L12 Sc3In: calculated and measured properties

Lattice constant a. Calculations give 4.461 Å with GGA-PBEsol and 4.525 Å with r²SCAN. Experiment gives 4.46 Å.